Calculated properties

Calculations on ferroelectric perovskite CdTiO₃ [Pna2₁, #33] with DFT-HSE06 yield a calculated band gap Eg of 3.98 eV. In experiments on CdTiO3 (Pnma), the band gap is 2.8 eV (powder, diffuse reflectance).

Calculations on BiInS [C2/m] with vdW-DF3-opt2 yield a calculated band gap Eg of 0.26 eV.

Calculations on SrGeTeO₆ [P312, #149] with DFT-HSE06 yield a calculated band gap Eg of 5.18 eV.

With DFT-HSE06, we obtain for Mg₂CdZnS₄ [I4̄2m, #121] a calculated band gap Eg of 3.47 eV.

With r²SCAN+rVV10, we obtain for Ga₃SiCN₃ [Pm, #6] a calculated band gap Eg of 3.02 eV.

Calculations on GeMoO₄ [I4₁md, #109] with DFT-HSE06 yield a calculated band gap Eg of 0.53 eV.

Calculations on MgBeSe₂ [I4̄2d, #122] with DFT-HSE06 yield a calculated band gap Eg of 3.62 eV.

Calculations on Sb₁₀Se₃ [R3̄m, #166] with DFT-HSE06 yield a calculated band gap Eg of 0.00 eV.